Calculated properties

Task: estimate the hybrid DFT (HSE06) result for the Y interstitial (Y_i) in diamond cubic silicon (space group Fd-3m) (charge 0, spin 3/2, about Td symmetry, nucleus: Si with 4 Si at 2.35 Å, 5.97 Å from the atom with the most spin, mean of 12 alike) (remark: the ground state is unsure; probably depends on the cell's size; the isotropic part lacks core polarization).
Answer: smallest-magnitude principal value of the ²⁹Si hyperfine tensor -5.81 MHz, ²⁹Si A-tensor principal component of second-largest magnitude -5.88 MHz and ²⁹Si principal hyperfine coupling constant of largest magnitude -6.41 MHz

Q: What does LAK on r2SCAN geometries give for an O atom (bonded to 1 In, 1 Ga and 2 Zn; 3.16 Å from the defect) at interstitial H (charge -1; as a hydroxyl; nearest metals Ga at 2.6 Å, Ga at 2.6 Å, Zn at 3.1 Å, Zn at 3.1 Å and Zn at 3.2 Å) in amorphous InGaZnO4 (cooled at 3 K/ps) (remark: such values missed their lab check; a learned potential made the glass; metals trap two of the electrons, and in HSE06 such forms are almost never as stable as charge +1; includes a lasting rearrangement of the glass)?
A: The ¹⁷O C_Q is 1.87 MHz.

Task: estimate the DFT (r2SCAN) result for CaAl2Si2 (space group P-3m1).
Answer: lattice parameter along the a axis 4.138 Å and lattice constant c 7.105 Å
In the lab, CaAl2Si2 (P-3m1) shows a = 4.13, c = 7.145 Å (single crystal, single-crystal X-ray diffraction).

Task: estimate the rev-vdW-DF2 result for CH on Ti5Si3(0001) with mixed Si/Ti termination (lateral cell area: 1.44 nm²) (remark: not checked against measurements; at best metastable in rev-vdW-DF2; the program warned about an electronic state).
Answer: ΔE_f per adsorbate at 10.4 nm^-2 vs. CH4(g) and H2(g), mean 1.30 eV

Q: What does DFT (r2SCAN) give for H on As's site in zinc-blende GaAs (space group F-43m) (charge +2, H relaxed off the site)?
A: The minimum hydrogen–gallium separation within the combined coordination environment of H and its starting site is 1.62 Å and the length of each of the 2nd through 4th shortest H–Ga contacts, counting neighbors of H and of its unrelaxed position is 3.23 Å.

Task: estimate the HSE06 (relaxed in HSE06) result for oxygen interstitial in a-In2O3 (at a site where it rests at charge 0 as a peroxide ion, with O bonded to In at 2.21 Å, In at 2.45 Å, In at 2.57 Å, and O bonded to In at 2.18 Å, In at 2.23 Å, Fermi level at the conduction band minimum, against ½O2) (remark: a learned potential made the glass; not checked against measurements, and a related check on crystals missed; one site in one model; the glass itself moved as HSE06 relaxed it).
Answer: energy required to form the defect in charge state 0 0.36 eV and energy required to form the defect in charge state -2 -0.60 eV

Task: estimate the r2SCAN+SOC result for CdPtCa (space group Pnma) (relaxed using the r2SCAN functional, b the shortest axis and c the longest).
Answer: areal ballistic conductance for transport normal to the (111) plane 0.406 ×10¹⁵ S/m²

Task: estimate the DFT (r2SCAN) result for an O atom (bonded to 4 Zn at 1.89 to 2.04 Å) in a-InZnO (In:Zn = 1:1) (pristine, quenched model 4) (remark: such values missed their lab check; a learned potential made the glass).
Answer: ¹⁷O C_Q -2.55 MHz and quadrupolar asymmetry parameter η_Q 0.73

Q: What does hybrid DFT (HSE06) give for C on O's site in MgO (space group Fm-3m) (charge 0, spin 1, about D3d symmetry) (remark: such values missed their lab check; not corrected for spin contamination)?
A: The spin-spin contribution to the zero-field splitting D is 20711 MHz and the magnitude of the zero-field splitting parameter E (spin-spin contribution only) is 0.00 MHz.

Task: estimate the rev-vdW-DF2 result for Al(Me-amd) adsorbed on Rh(111) (Me-amd: N,N'-dimethylacetamidinate) (remark: this method missed its lab check).
Answer: formation energy w.r.t. Al(s) + CH4(g) + NH3(g) + H2(g) 1.34 eV

Q: What does hybrid DFT (HSE06) give for dangling bond on a silicon atom with two Si and one O nearest neighbors, in the vicinity of the SiO2/Si(001) interface (1.2 Å into the Si from interface 1, total charge -1, reaction: Si-H → H in one of that atom's back bonds) (remark: one path at one site in one model; a carrier stays in the bands, so the reacting atoms have another charge; this method missed its lab check)?
A: The energy barrier from the initial state to the transition state is 2.08 eV, the E_TS − E_FS is 0.12 eV and the energy difference between final and initial states, E_f − E_i is 1.96 eV.

Q: What does rev-vdW-DF2 give for the reaction Ru(EtCp)(dmpd)* + H* → Ru(EtCp)* + Hdmpd* on Ru(0001) precovered with 5.0 H per nm² (1.59 nm² cell, Hdmpd: 2,4-dimethyl-1,3-pentadiene, dmpd: 2,4-dimethylpentadienyl) (remark: this method missed its lab check on clean surfaces' barriers; the barrier may be too high, as the path starts above the reactants' lowest state; the search may have missed a lower arrangement of the layer; the barrier may be too low, as DFT didn't follow the whole path; DFT didn't follow the whole path)?
A: The activation energy relative to the separately adsorbed reactants is 1.21 eV.

Task: estimate the r2SCAN+rVV10 result for the reaction NMe2* → MeN=CH2* + H* (ligand's decomposition on a metal; following HNMe2 → NMe2* + H) on unpassivated Ir(111) surface (lateral cell area of 1.02 nm²).
Answer: transition-state interatomic distance of the C–H bond broken in the reaction 1.39 Å and ν_i(TS), lower bound 643 cm⁻¹

Task: estimate the RPBE + transition-state theory with r2SCAN vibrations result for ScSi (scandium monosilicide) (space group Cmcm) (Sc excess of 0.2 at.%) (remark: the same calculation in r2SCAN missed its lab check on diffusion in compounds; a lower path may exist).
Answer: activation energy for net-transport (not tracer) diffusion of Sc along the b axis at 300 °C 3.46 eV, base-10 logarithm of the net-transport diffusion coefficient of scandium along [010], as distinct from its tracer value, in cm²/s at 100 °C -48.8, base-10 logarithm of the net-transport diffusion coefficient of scandium along [010], as distinct from its tracer value, in cm²/s at 300 °C -32.4 and base-10 logarithm of the net-transport diffusion coefficient of scandium along [010], as distinct from its tracer value, in cm²/s at 400 °C -27.9

Q: What does transition-state theory on optB88-vdW//r2SCAN+rVV10 give for the reaction Mo(PhEt)2 → C16H19Mo* + H* (by C-H scission; Mo(PhEt)2 = bis(ethylbenzene)molybdenum) at a full inhibitor layer of butanethiol (bound by BuSH → C4H9S* + ½ H2; 5.9 per nm²) on clean (110) facet of Mo (10 Pa gas pressure, 1.54 nm² cell) (remark: not checked against measurements; from a constrained structure, not a true saddle; the inhibitors move aside, over an unknown barrier; with estimated vibrations)?
A: The Arrhenius activation energy of the surface reaction starting from the adsorbed state at 250 °C is 4.41 eV and the log10(k/s⁻¹) from the adsorbed state at 250 °C is -30.0.

Q: What does PBEsol on rescaled r2SCAN geometries give for interstitial C in Ta (space group Im-3m) (most stable site, C next to 6 Ta, C taken from CH4 with release of H2) (remark: the same calculation in r2SCAN missed its lab check on heats of solution)?
A: The dissolution energy neglecting zero-point vibrations is 0.39 eV and the solution energy including r2SCAN zero-point energy is -0.14 eV.

Task: estimate the ωB97M-V//ωB97X-D3(BJ) result for the gas-phase dissociative ionization e⁻ + P(NMe2)3 → P(NMe2)2 + NMe2⁺ + 2 e⁻ (remark: not checked against measurements; a ground state's spin is unsure; the ion is taken intact, though it has a lower isomer).
Answer: 0 K thermochemical limit for the reaction 11.79 eV

Task: estimate the transition-state theory with Eckart tunneling on r2SCAN-D4//ωB97X-D3(BJ) result for the gas-phase ligand exchange HfF4 + Si2H6 → HfHF3 + SiH3SiH2F (remark: not checked against measurements).
Answer: base-10 logarithm of the limiting high-pressure rate constant k_∞ in cm³ molecule⁻¹ s⁻¹ at 100 °C -26.6, base-10 logarithm of the limiting high-pressure rate constant k_∞ in cm³ molecule⁻¹ s⁻¹ at 200 °C -24.0, base-10 logarithm of the limiting high-pressure rate constant k_∞ in cm³ molecule⁻¹ s⁻¹ at 300 °C -22.2 and base-10 logarithm of the limiting high-pressure rate constant k_∞ in cm³ molecule⁻¹ s⁻¹ at 400 °C -21.0

Q: What does hybrid DFT (HSE06) give for CuLuSb2 (space group P4/nmm) (relaxed using the r2SCAN functional)?
A: The ρλ along the a axis at constant λ is 14.5 ×10⁻¹⁶ Ω m², the ρ₀λ product along c (constant mean free path approximation) is 41.9 ×10⁻¹⁶ Ω m² and the ρ·λ (constant-MFP model, with ρ taken as 3/Tr σ) is 18.5 ×10⁻¹⁶ Ω m².

Task: estimate the DFT (r2SCAN) result for the S–vacancy complex (SO–VSi) in α-quartz silica (charge 0, atom: O with 1 S at 1.62 Å and 1 Si at 1.69 Å, 1.5 Å from the defect).
Answer: ground-state q_Bader(O) -1.37 e and change in O Bader charge relative to the perfect crystal 0.25 e

Q: What does PBEsol ΔSCF on r2SCAN geometries give for the Si–H complex (Si_Ge–H_i) in tetragonal germanium dioxide (charge +1, atom: O with 1 H at 0.99 Å, 2 Ge at 2.02 Å and 1 Si at 2.04 Å, 1.0 Å from the defect) (remark: such values missed their lab check)?
A: The O 1s BE shift vs. pristine crystal is 2.02 eV.

Task: estimate the DD-r2SCAN result for the Cu–Li complex (Cu_Zn–Li_i) in wurtzite zinc oxide (ground-state structure at each charge state q) (remark: not checked against measurements).
Answer: relaxation volume of the defect with charge 0 7.8 Å³, formation energy sensitivity to equibiaxial tensile strain in the (001) plane for the defect with charge 0, ∂E_form/∂ε -40 meV/%, strain sensitivity of the defect formation energy under [100] uniaxial tensile stress, signed minimum over orientations (q = 0) -15 meV/% and strain derivative of the defect formation energy for uniaxial stress along [100] (tensile strain positive), charge state 0, maximum over defect orientations -2 meV/%

Q: What does HISS give for O vacancy in the vicinity of the a-SiO2/a-Al2O3 interface (mixed Al/Si coordination (1 Al, 1 Si), 1.4 Å inside a-SiO2 from interface 2) (remark: one site in one model; a metastable level in HSE06; not converged with the cell's size; the same calculation in HSE06 missed its lab check)?
A: The +2/+1 trap level above the valence band edge of amorphous Al2O3 is 4.42 eV and the +1/0 trap level above the valence band edge of amorphous Al2O3 is 3.01 eV.

Task: estimate the rev-vdW-DF2 on r2SCAN+rVV10 geometries result for the reaction Al-O + CH3OH → Al-OCH3 + H-O of one molecule with one Al-O bond in amorphous-phase Al2O3 (breaking one 1.73 Å bond, chosen for its low saddle-point energy, between an attacked Al with 4 O ligands and a leaving O linking 3 Al at 127° and 134° to the bond) (remark: barely checked against measurements; a learned potential made the glass; other bonds change too; probably about 0.2 eV too low, to judge by coupled cluster on molecules; the search is unsure in glasses with a metal; the attacked bond doesn't fully break; includes a lasting rearrangement of the glass).
Answer: energy of the transition state with respect to the separated reactants (free molecule and glass) 1.59 eV